Simulation summary

Within strained cells' stresses (r2SCAN+rVV10), La3Au3Sb4 in I-43d (temperature: 600, bands: hse06, carriers: holes, doping: 19) is found to have a longitudinal modulus used as AMSET input of 139 GPa.
Within r2SCAN+rVV10, CdLi2Si in F-43m is found to have an enthalpy of formation of -0.23 eV/atom.
Within r2SCAN meta-GGA, PbTe in P6_3/mmc is found to have a cell volume per atom of 35.1 Å³ per atom. When PbTe (Fm-3m) is measured, the volume is 33.61 Å³/atom (298 K, diffraction).
Within Ziman's formula (on r2SCAN's electron-phonon coupling, with PBEsol's spin-orbit correction), PdPtAl4 in P4/mmm (spin-orbit: if heavy) is found to have a relative increase in electron-phonon resistivity with temperature at 300 K in r²SCAN (spin-orbit correction included, if any) of 0.377 % per K.